Calculated properties

HfRuPtSi2 [#119]; PBEsol; volume per atom 15.2 Å^3/atom
β-cristobalite silica [#122], +0.75% (001) biaxial strain; BKS (force field) (remark: doubtful); volume per atom 17.0 Å^3/atom [observed: unstrained SiO2 (P3121): volume = 12.58 Å³/atom (diffraction)]
antifluorite Li2S [Fm-3m]; PBE (remark: without LO-TO splitting); highest Γ-point phonon frequency 371 cm⁻¹ [observed: highest zone-centre phonon = 373 cm⁻¹ (powder, Raman spectroscopy)]
lead titanate [#99], +3% (001) biaxial strain; optB88-vdW; strain-induced change in total energy 11.61 meV per atom; mean in-plane normal stress in the tension-positive convention 5.402 GPa
cesium iodide [#225]; PBEsol; Poisson's ratio (Voigt–Reuss–Hill average) 0.306; longitudinal sound velocity vl (polycrystalline) 2.041 km s⁻¹; transverse wave speed cT in a polycrystalline solid 1.078 km s⁻¹; ΘD (elastic) 93.82 K [observed: CsI (CsCl structure, Pm-3m): transverse speed of sound = 1.267 km/s (polycrystal, derived from elastic constants and density, VRH average); CsI (CsCl type, Pm-3m): longitudinal speed of sound = 2.225 km/s (286 K, Hill average of single-crystal elastic constants, ultrasonic pulse); CsI (Pm-3m): Debye temperature = 126 K (from the elastic constants, on a single crystal); CsI (cubic, Pm-3m): Poisson's ratio = 0.27 (polycrystal, 293 K)]
Ga2AlAs3 [I-4m2], +2.25% uniaxial strain along [100]; PBEsol; softest optical mode frequency at q = 0 (negative if unstable) 71.34 cm⁻¹; mean κ_lat (T = 300 K) 27.79 W/m-K; lattice contribution to the thermal conductivity normal to the c axis at room temperature 31.27 W/m-K; lattice thermal conductivity (κxx + κyy + κzz)/3 at room temperature with one isotope per element 28.16 W/m-K
Al [Fm-3m], at 15 GPa; PBEsol; λ 0.268; electron mean free path λ (300 K) 39.33 nm [observed: Al (Fm-3m) at ambient pressure: electron–phonon coupling constant = 0.4]
ordered Sn0.25Si0.75 [#156], -1% (0001) biaxial strain; PBEsol; elastic constant C44 34.94 GPa; strain-induced change in total energy 2.607 meV per atom; mean in-plane normal stress in the tension-positive convention -1.757 GPa; Poisson's ratio (Voigt–Reuss–Hill average) 0.285; longitudinal sound velocity vl (polycrystalline) 5.971 km s⁻¹; transverse wave speed cT in a polycrystalline solid 3.273 km s⁻¹
nickeline (nickel arsenide), +2% biaxial strain in (0001), no Poisson relaxation; PBEsol; D(E) averaged from about 0.2 eV below to about 0.2 eV above EF 0.631 states/eV per atom; direction-averaged ωp 6.372 eV; free-carrier plasma energy in the ab plane 6.406 eV; free-carrier plasma energy in the c direction 6.302 eV; ρ0λ averaged over transport directions 7.885 10⁻¹⁶ Ω m²; ρλ figure of merit for basal-plane transport 7.822 10⁻¹⁶ Ω m²
ordered Ge0.75Si0.25 [#156], -3% (0001) biaxial strain; GFN1-xTB (tight binding); volume per atom 22.7 Å^3/atom
GaAl2NP2 [P3m1]; r²SCAN; reciprocal of the direction-averaged inverse hole effective mass 0.319 m₀
rock-salt KBr [Fm-3m]; r²SCAN (remark: without LO-TO splitting); highest Γ-point phonon frequency 118 cm⁻¹ [observed: KBr (Fm-3m): highest zone-centre phonon = 115 cm⁻¹ (film, far-infrared transmission)]
calcium magnesium metasilicate [#148]; PBE; me* 0.53 m₀
gold(I) sulfide [#224]; PBEsol; volume per atom 23.9 Å^3/atom [observed: volume = 21.09 Å³/atom (diffraction)]
wurtzite zinc telluride [#186], uniaxial [0001] strain of +1.6%; LDA; volume per atom 27.6 Å^3/atom [observed: unstrained ZnTe (P63mc): volume = 27.59 Å³/atom (diffraction)]
β-PdCu, +2% strain along [110], no Poisson relaxation; PBEsol; average band velocity magnitude at EF 3.660 10⁵ m/s; direction-averaged ωp 5.871 eV; ρ0λ averaged over transport directions 8.813 10⁻¹⁶ Ω m²; strain-induced change in total energy 4.584 meV per atom; uniaxial stress (tension positive) 5.519 GPa